Calculated properties

At the revPBE level, geversite (PtSb2) shows a lattice constant a of 6.584 Å. In the lab, it shows a = 6.428 Å.
According to r2SCAN+D4, zircon-type LuVO4 has a mean atomic volume of 12.7 Å³ per atom. When LuVO4 (I41/amd) is measured, the volume is 12.80 Å³/atom (298 K, diffraction).
According to r2SCANh, fluorite CeO2 (remark: without LO-TO splitting) has an ω_max(Γ) of 446 cm^-1. Experiment gives CeO2 (Fm-3m) a highest zone-centre phonon of 465 cm⁻¹ (fluorite).
According to HSE06, EuO (space group Fm-3m, no. 225) has a lattice constant a of 5.123 Å. Experimentally, it has a = 5.142 Å (NaCl type, 298 K).
According to LAK, 2H-MoSe2 (space group P6_3/mmc, no. 194) has an orientation-averaged shear modulus G of 24.3 GPa, an orientation-averaged Young's modulus of 60.6 GPa, a ν (polycrystalline) of 0.244, a C11 of 162 GPa, a C12 of 41.5 GPa and a C13 of 8.5 GPa. In experiments on it, the C11 is 191 GPa (single crystal, micro-Brillouin light scattering) and the C12 is 49 GPa (single crystal, micro-Brillouin light scattering).
At the PBE+D3 level, C15 Laves phase CeIr2 shows a local spin moment on Ce of 0.00 μB.
At the HSEsol level, orthorhombic Cs2SO4 (remark: the highest of several in any direction) shows a LO(Γ) frequency of 1198 cm^-1.
According to rVV10, rhombohedral AgTaO3 (space group R3c, no. 161) has a calculated bandgap energy of 1.91 eV.